Crystal & Symmetry & Case & Method & Remark & Calculated energy gap [eV] & measured \\
\hline
Zr$_5$HfN$_6$ & P-6m2, #187 & ε$_{biax}$ = +1.2% in the (10-10) plane & DFT (r2SCAN) & - & 0.00 & - \\
HfBa$_2$O$_4$ & I4/mmm, #139 & uniaxial [001] strain of -2% & GLLB-SC & - & 6.19 & - \\
Cd$_5$S$_2$SeTe$_2$ & R3m, #160 & ε$_{biax}$ = +1% in the (0001) plane & DFT-PBE & doubtful: so small a gap may close between the k-points & 0.02 & - \\
CuAu-ordered InGaP$_2$ & - & under 1.5 GPa pressure & r2SCAN0 & - & 2.83 & InGaP2 (phase not stated) at ambient pressure: band gap 1.8 eV \\
TiS & P-6m2, #187 & - & LAK & - & 0.00 & - \\
AgScRb$_2$Cl$_6$ & P4/mmm, #123 & - & hybrid DFT (HSE06) & - & 3.17 & - \\
Bi2SSeTe & - & sheet & DFT (LDA) & - & 1.17 & - \\
FeB-type LaSi & - & - & r2SCAN+rVV10 & - & 0.00 & band gap 0 eV (a metal, no gap) \\
W2Mo5CrN8 & Pm & -1% uniaxial strain along [010] & MS2 & - & 0.00 & - \\
Ti$_2$SrBaO$_6$ & P4/mmm, #123 & ordered, space group P4/mmm, 67% unlike pairs & DFT-PBE & - & 1.83 & Ba0.5Sr0.5TiO3 (alloy, Pm-3m): optical gap 3.05 eV (film, spin-coated at 5500 rpm on Si, annealed at 850 C, Tauc plot from reflectance) \\
K$_3$Cl$_2$I & P-6m2, #187 & under 2 GPa pressure & HSEsol & - & 4.51 & - \\
ZrHfGe$_2$ & Cmmm, #65 & under 5 GPa pressure & DFT-PBE & - & 0.00 & - \\
SnSi2O6 & C2 & +0.75% biaxial strain in the (001) plane & HSE06@PBE & - & 5.23 & - \\
Ga$_2$ScB$_3$N$_6$ & Cm, #8 & - & HSEsol & - & 3.73 & - \\
GaAlN2 & P3m1 & -2.4% biaxial strain in the (0001) plane, other dimensions held & GW (G0W0@LDA) & - & 4.44 & - \\
Hg$_5$PbSe$_6$ & P3m1, #156 & - & DFT-PBE & - & 0.00 & - \\
Ga$_4$Na$_9$ & Cmcm, #63 & (001)-plane biaxial strain: +3%, cell clamped out of plane & r2SCAN+D4 & - & 0.00 & - \\
cubic CdF$_2$ & - & - & PBE+D3 & - & 2.92 & band gap 7.8 eV (an indirect gap, at an unstated temperature) \\
MoW$_2$Ge$_3$Si$_3$ & I4mm, #107 & ε$_{biax}$ = -1% in the (001) plane & DFT-PBEsol & - & 0.00 & - \\
Co$_4$NbTi & F-43m, #216 & ε$_{biax}$ = +0.75% in the (001) plane & DFT (LDA) & - & 0.00 & - \\
SrBaSb$_4$O$_{12}$ & P2/m, #10 & - & DFT (r2SCAN) & - & 3.32 & - \\
MgCd2ZnS4 & P3m1 & +2% uniaxial strain along [1-100], other dimensions held & HSE06@PBE & - & 2.40 & - \\
zinc-blende ZnS & - & ε$_{biax}$ = -1% in the (001) plane & HSE06@PBE & - & 3.42 & unstrained ZnS (zinc blende, F-43m): band gap 3.7 eV \\
TiPbO$_3$ & Amm2, #38 & - & GW (G0W0@LDA) & - & 3.36 & - \\